| Formula | Space group | Case | Theory | Remark | Top optical phonon [cm-1] | expt. |
|---|---|---|---|---|---|---|
| PdSe2Br2Cl4 | #2 | pressure: 6 GPa | HSE06+D3 | doubtful: the cells may differ in a second way, such as a distortion that only some of them made, so their differences needn't come from the stated change; without LO-TO splitting | 434 | - |
| Gd3Te2Se | #164 | - | PET-OMat-S (machine-learned potential) | not the ground state; without LO-TO splitting | 170 | - |
| Ti2NbCuAl4 | #47 | - | PBEsol | without LO-TO splitting | 356 | - |
| hcp Ni | #194 | - | HSE06 | doubtful: the cell isn't fully relaxed; without LO-TO splitting | 423 | - |
| SrZnNBr | #166 | - | PBEsol | without LO-TO splitting | 453 | - |
| Na2YScS4 | P-3m1 | - | PBEsol | without LO-TO splitting | 348 | - |
| MgNi3S4 | #215 | keeping the MnNi3S4 lattice | HSE06 | without LO-TO splitting | 461 | - |
| ordered In0.5Ga0.25Al0.25Sb | #160 | - | PET-OMAD-S+D3(BJ) (machine-learned potential) | without LO-TO splitting | 322 | - |
| Sr4ZnCuO6 | #12 | - | PBEsol | without LO-TO splitting | 543 | - |
| SrIr3Ga2 | #191 | - | PET-OMat-S (machine-learned potential) | without LO-TO splitting | 261 | - |
| CoGaSn | #216 | - | PBEsol | without LO-TO splitting | 210 | - |
| ordered In0.75Al0.25As0.5Sb0.5 | #156 | pressure: 4 GPa | MACE-MPA-0+D3(BJ) (machine-learned potential) | without LO-TO splitting | 349 | - |
| hexagonal GeSb4Te7 | #164 | -0.75% uniaxial strain parallel to [11-20] | rVV10 | without LO-TO splitting | 160 | - |
| MgBeSn2P2As2 | #1 | (001) in-plane biaxial strain of +1% | HSE06 | without LO-TO splitting | 520 | - |
| ordered Sr0.5Ca0.5Te | #166 | - | PBEsol | without LO-TO splitting | 195 | - |
| Y2SnSe4 | C2/m | - | PBEsol | without LO-TO splitting | 207 | - |
| Ba2SrRuSe6 | I4/m | - | PBEsol | without LO-TO splitting | 214 | - |
| AcSCl | #216 | (111) in-plane biaxial strain of -1% | HSE06 | without LO-TO splitting | 224 | - |
| CaAl2S4 | #66 | - | PBEsol | without LO-TO splitting | 514 | - |
| Cd2ZnSeTe2 | #119 | [001], [100] shear strain component = +3.6% | PET-OMat-S+D3(BJ) (machine-learned potential) | without LO-TO splitting | 188 | - |
| NH4I | Imm2 | on the lattice of NH4At | r2SCAN | without LO-TO splitting | 3433 | - |
| MgPtAs | #216 | - | PET-OMat-S (machine-learned potential) | without LO-TO splitting | 248 | - |
| Pb2Zn2SeSTe2 | Pm | on the lattice of Pb2Sn2SeSTe2 | PBEsol | doubtful: a control may not isolate what it is meant to, or may not be quite as described; without LO-TO splitting | 304 | - |
| Fr2CuAgTiS4 | #21 | +2% [010] uniaxial strain, lateral dimensions fixed | PBEsol | without LO-TO splitting | 418 | - |
| sphalerite ZnSe | - | pressure: 2 GPa | Stillinger-Weber (force field) | without LO-TO splitting | 347 | ZnSe (zincblende, F-43m) at ambient pressure: highest zone-centre phonon = 207 cm⁻¹ (Raman scattering) |
| Na2AcLuSe4 | P2/m | - | SevenNet-0 (machine-learned potential) | without LO-TO splitting | 162 | - |
| MnP-type VS | - | - | r2SCAN | without LO-TO splitting | 405 | - |
| elpasolite-type Cs2NaAlF6 | - | (001) in-plane biaxial strain of +1% | PBEsol | without LO-TO splitting | 522 | - |
| K2VI3F | #71 | - | PBEsol | without LO-TO splitting | 339 | - |
| TiAuNiAl | #216 | - | MACE-MPA-0 (machine-learned potential) | without LO-TO splitting | 247 | - |
| SrTiNiAs2 | #119 | - | PBEsol | without LO-TO splitting | 321 | - |
| HgCd2STe2 | #5 | - | PBEsol | without LO-TO splitting | 250 | - |